First-principles data

Calculations on β-BiI ((100) in-plane biaxial strain of +0.5%) with HSE06@PBE yield a calculated smallest direct gap of 1.066 eV. Experimentally, unstrained BiI (C2/m) has a band gap of 0.09 eV (ARPES).

With MACE-MPA-0 (machine-learned potential), we obtain for gamma-VH₂ a shear modulus (Hill average) of 74.94 GPa, a Young's modulus (Hill average) of 199.6 GPa, an elastic constant C11 of 301.9 GPa, an elastic constant C12 of 146.1 GPa, an elastic constant C44 of 73.00 GPa and a Poisson's ratio (Hill average) of 0.332.

Calculations on LiVSe₂ [#166] (6 GPa) with PBEsol yield a change in volume of -8.490 %.

With PBEsol, we obtain for Ba₈Sb₄OH₂ [#139] a calculated band gap of 0.52 eV.

Calculations on ordered Ga₀.₈Al₀.₂As₀.₈Sb₀.₂ [#44] (under uniaxial strain of -1.2% in the [001] direction) with PBEsol yield an energy relative to the unstrained cell of 0.748 meV/atom and a uniaxial stress, positive in tension of -0.817 GPa.

Calculations on zincblende CdS [#216] ((110) plane strained biaxially by +1.5%, remaining dimensions unchanged) with PBEsol (remark: doubtful) yield a mean electronic relative permittivity of 6.567 and a long-wavelength refractive index (mean over directions) of 2.562. Experiment gives unstrained CdS (hawleyite, F-43m) a refractive index of 2.5 (at 589 nm). Experiment gives unstrained CdS (zincblende, F-43m) an electronic permittivity of 5.27.

With PBEsol, we obtain for CoNiRhAl [#119] a Drude plasma energy (along c) of 5.028 eV, a resistivity times mean free path, ρλ (mean over directions) of 8.603 10⁻¹⁶ Ω m², a resistivity times mean free path, ρλ (in the basal plane) of 8.272 10⁻¹⁶ Ω m² and a resistivity times mean free path, ρλ (along c) of 9.352 10⁻¹⁶ Ω m².

With PBEsol, we obtain for ZrTi2O6 [C2] (-1.5% biaxial strain in the (100) plane) a volume of 20.4 Å³/atom.

With PBE, we obtain for GeHf2O6 [C222] a lattice constant a of 6.074 Å, a lattice constant b of 10.19 Å, a lattice constant c of 6.570 Å, a density of 4.292 g/cm³, a mean distance to the nearest neighbour of 1.852 Å and a shortest distance from Ge to its first shell of neighbours of 1.768 Å.

Calculations on LiFeO₂ [#186] ((0001) plane strained biaxially by +1.5%, remaining dimensions unchanged) with rigid-ion Morse (force field) (remark: not the ground state) yield an energy relative to the unstrained cell of 5.552 meV/atom and a mean in-plane stress, positive in tension of 6.661 GPa.

With PET-MAD-S 1.6 (machine-learned potential), we obtain for ordered PbS₀.₅Se₀.₅ [#166] (under uniaxial strain of -1.5% in the [1-100] direction) a volume of 28.0 Å³/atom.

With HSE06, we obtain for ordered Ge₀.₃₇₅Si₀.₆₂₅ [#35] (4 GPa) a calculated smallest direct gap of 0.905 eV.

With PBE, we obtain for CuPt-ordered GaAs₀.₅Sb₀.₅ [#160] (fixed Al₂AsSb cell) a mean distance to the nearest neighbour of 2.543 Å and a mean distance from the Ga site to its 4 nearest neighbours of 2.591 Å.

With PBE+D3, we obtain for Li₂SrGeS₄ [#121] a mean electron effective mass of 0.45 m_e.

With HSE06@PBE, we obtain for YIn2N3 [Immm] (+1.6% biaxial strain in the (001) plane, other dimensions held) a calculated smallest direct gap of 1.219 eV.

With PET-OMat-S (machine-learned potential), we obtain for TiNb3C2N2 [P3m1] (+1% biaxial strain in the (0001) plane) a volume of 11.4 Å³/atom.

Calculations on a free-standing 2D crystal of AgPb₄O₄Cl (biaxial strain ε∥ = +1%) with PBE yield an ionization energy of 5.69 eV.

Calculations on ZrTe₂ [#164] (4 GPa) with LDA yield a volume of 25.6 Å³/atom.

With WC, we obtain for wurtzite InP [P63mc] a bulk modulus of 65 GPa. When InP (zincblende, F-43m) is measured, the bulk modulus is 72.3 GPa.

With PBE, we obtain for Na₂CO₃ [#12] ((100) plane strained biaxially by +3.6%, remaining dimensions unchanged) an energy relative to the unstrained cell of 8.840 meV/atom and a mean in-plane stress, positive in tension of 3.304 GPa.

With r2SCAN, we obtain for cubic CoZrF6 [Fm-3m] a formation energy of -3.28 eV/atom.

With GLLB-SC, we obtain for Li₂W₂O₇ [#2] ((001) in-plane biaxial strain of +1%) (remark: doubtful) a mean electron effective mass of 4.01 m_e.

With PET-OMat-S (machine-learned potential), we obtain for TiNbRu₄Al₂ [#166] a bulk modulus of 213 GPa.

With PET-OMAD-S (machine-learned potential), we obtain for LaY2 [P-6m2] (+1.2% uniaxial strain along [11-20]) a volume of 32.5 Å³/atom.

Calculations on Heusler Ni₂MnSn ((111) in-plane biaxial strain of -1.5%) with PBE yield a net magnetic moment of 1.01 μB/atom. In the lab, unstrained Ni2MnSn (L2_1 Heusler, Fm-3m) shows a saturation moment per atom of 1.05 μB.

Calculations on marcasite FeS₂ [#58] with r2SCAN yield a calculated band gap of 1.30 eV.

With rigid-ion Morse (force field), we obtain for NiO [#166] a shear modulus (Hill average) of 115.9 GPa, a Young's modulus (Hill average) of 289.8 GPa, an elastic constant C11 of 348.3 GPa, an elastic constant C12 of 116.1 GPa, an elastic constant C13 of 115.2 GPa and an elastic constant C33 of 349.0 GPa. In experiments on it, the shear modulus is 89.5 GPa (trigonal, single crystal, 300 K, Hill average from single-crystal constants, ultrasonic pulse) and the Young's modulus is 231.9 GPa (single crystal, 298 K, Voigt-Reuss-Hill average of measured pseudocubic elastic constants).

Calculations on fluorite-type AuIn₂ ((001) in-plane biaxial strain of +1%) with PBE yield a density of states within about 0.2 eV of the Fermi level of 0.353 states/eV per atom, a mean Fermi velocity of 11.38 10⁵ m/s, an energy relative to the unstrained cell of 1.067 meV/atom and a mean in-plane stress, positive in tension of 0.744 GPa.

With PBEsol, we obtain for ZnGeN₂ [#160] ([0001] axis strained by +2%, remaining dimensions unchanged) an energy relative to the unstrained cell of 4.225 meV/atom and a uniaxial stress, positive in tension of 6.020 GPa.

With PBEsol, we obtain for Hf₅GaSn₃ [#193] ([1-100] axis strained by -1.5%, remaining dimensions unchanged) a density of states within about 0.4 eV of the Fermi level of 0.545 states/eV per atom, an energy relative to the unstrained cell of 3.553 meV/atom and a uniaxial stress, positive in tension of -3.806 GPa.

With PW91, we obtain for NiSi [#59] a density of states within about 0.2 eV of the Fermi level of 0.290 states/eV per atom and a mean Fermi velocity of 5.773 10⁵ m/s.

With SevenNet-0+D3(BJ) (machine-learned potential), we obtain for TiSiO₄ [#187] a lowest optical phonon at the zone centre (negative if imaginary) of -57.08 cm⁻¹.